DFT results

IrOs3Y2 in #166 by r²SCAN -> K0 219 GPa
YKSiS4 in #4 by a calculation of Ce³⁺'s light (PBEsol ΔSCF and a learned potential's force constants) -> bandwidth of each component of the Ce³⁺ emission doublet at 300 K 226 meV
Ni7Al6Si2 in R-3m, interstitial He by r²SCAN -> He binding energy (one added atom) -1.66 eV, ΔV_rel(He_i) 3.8 Å^3, change in total magnetic moment of the cell on adding one He atom 0.00 μB
Cs2Ca2S3O12 in #198 by r²SCAN -> E_f -2.27 eV/atom